DFT results

Crystal  Symmetry  System  Functional  Average volume per atom [Å^3/atom]  lab value
YbZn2P2  P-3m1  -  mBEEF  18.8  volume = 19.02 Å³/atom (diffraction)
Bi2S2Te  No. 139  -  SevenNet-0 (machine-learned potential)  27.4  -
Hf5Se4  No. 87  -  HSE06  21.2  -
ordered Hg0.5Zn0.5S0.75Te0.25  No. 160  -  SOGGA  23.9  -
La6In2C  Fm-3m  at 3 GPa  MACE-MPA-0 (machine-learned potential)  28.0  -
Rh2AgGe  Fm-3m  -  rSCAN  14.5  -
Sr4Zr3O10  No. 139  +3% uniaxial strain parallel to [100]  rigid-ion Morse (force field)  15.3  -
MgTaCo6  No. 123  -  EAM (force field)  13.2  -
C14H6Mn2O6  No. 2  at 1.5 gigapascals  rVV10  10.7  C14H6Mn2O6 (P-1) at ambient pressure: volume = 12.14 Å³/atom (150 K, diffraction)
Cu2GeTe3  No. 9  -  PBEsol  26.4  -
C7H8Cl2O4  C2  at 8 GPa  r²SCAN+D3(BJ)  8.5  C7H8Cl2O4 (C2) at ambient pressure: volume = 11.42 Å³/atom (100 K, diffraction)
Pd2ZrPb3  No. 42  -  PET-OMAD-S (machine-learned potential)  21.7  -
NaLi2Y3S6  C2/m  -  PET-OMat-S (machine-learned potential)  21.3  -
Nb2Fe2In  No. 127  -  MACE-MPA-0 (machine-learned potential)  15.5  -
CaSnI4  No. 12  -  vdW-DF-cx  40.1  -
AgNi2Sn4  R-3m  -  PBEsol  19.4  -